| Compound | Symmetry | System | Functional | Volume [Å³ per atom] | expt. |
|---|---|---|---|---|---|
| Ta2WMo2 | C2/m | +1.5% biaxial strain in the (001) plane | EAM (force field) | 16.8 | - |
| Fe3AlH (iron aluminum hydride) | Pm-3m, No. 221 | -1.6% uniaxial strain along [110] | MACE-MPA-0 (machine-learned potential) | 9.7 | - |
| Cu2S (copper sulfide) | Cmcm, No. 63 | - | DFT-r2SCAN | 16.2 | Cu2S (P43212): volume = 15.02 Å³/atom (diffraction) |
| Ti2MnFe | P4/mmm | +1.5% biaxial strain in the (001) plane | CHGNet 0.3.0 (machine-learned potential) | 13.2 | - |